Calculations on Cl1 Cu3 S1 in Pm3̄m with DFT (r2SCAN) yield a formation energy of -0.2 eV/atom.

Calculations on zirconium silicon telluride in P4/nmm with DFT (r2SCAN) yield a formation energy of -0.9 eV/atom.

With hybrid DFT (HSE06), we obtain for rhombohedral lanthanum gallate in R3̄c a formation energy of -2.8 eV/atom.

As measured, ZrNi (Cmcm) has a formation enthalpy of -97.1 kJ/mol (powder, calorimetry). With DFT-PBE, we obtain for B33 ZrNi in Cmcm a formation energy of -0.5 eV/atom.

Calculations on F12 P2 Ra1 in P1̄ with r²SCAN+rVV10 yield a formation energy of -3.2 eV/atom.

With DFT (r2SCAN), we obtain for cobalt metaborate in C2/c a formation energy of -2.1 eV/atom.

Calculations on Ag3CuF6 in P4/mnc with DFT (r2SCAN) yield a formation energy of -1.4 eV/atom.

Calculations on Cs2TlBiBr6 in Fm-3m with DFT (r2SCAN) yield a formation energy of -1.4 eV/atom.

With DFT-PBE, we obtain for H6 Ti2 V1 in P3̄m1 a formation energy of -0.4 eV/atom.

Calculations on Ba4PbBiO8 in Cmmm with DFT (r2SCAN) yield a formation energy of -2.2 eV/atom.

With r²SCAN+rVV10, we obtain for K2 Pd1 Te2 in Immm a formation energy of -0.9 eV/atom.

Experimentally, Cl2 O1 Th1 (Pbam) has a formation enthalpy of -296.1 kcal/mol (298 K). Calculations on Cl2 O1 Th1 in P6₃/mmc with rev-vdW-DF2 yield a formation energy of -3.0 eV/atom.

Calculations on BiAs2Te3I3 in P31m with DFT (r2SCAN) yield a formation energy of -0.2 eV/atom.

With DFT (r2SCAN), we obtain for Cl6 Cs2 In1 La1 in Fm3̄m a formation energy of -2.2 eV/atom.

With r²SCAN+rVV10, we obtain for Al2 Na3 Sb1 Sn2 in Cmcm a formation energy of -0.3 eV/atom.

With DFT (r2SCAN), we obtain for Dy6 O10 in C2/m a formation energy of -3.6 eV/atom.

With DFT (r2SCAN), we obtain for Co1 Mn1 O6 Sr2 in I4/mmm a formation energy of -2.2 eV/atom.

Calculations on antiperovskite Ni₃GaC with DFT (r2SCAN) yield a formation energy of -0.1 eV/atom.

Measurements on Na2B6O10 (phase not stated) find a formation enthalpy of -1094.7 kcal/mol (polycrystal, 298 K, solution calorimetry). With DFT-PBE, we obtain for sodium triborate in Cc (no spin) a formation energy of -2.4 eV/atom.

Calculations on F4 Li1 O1 Ta1 in C2 with r²SCAN+rVV10 yield a formation energy of -3.4 eV/atom.

Calculations on Co3 I14 Li6 in P2/m with r²SCAN+rVV10 yield a formation energy of -0.7 eV/atom.

Calculations on Ag1 F4 La1 in P4/mmm with DFT (r2SCAN) yield a formation energy of -3.3 eV/atom.

Calculations on SiHBr3 in P63 with HSE06+D3 yield a formation energy of -0.7 eV/atom.

Calculations on F1 N1 Ta1 in C2/m with DFT (r2SCAN) yield a formation energy of -2.1 eV/atom.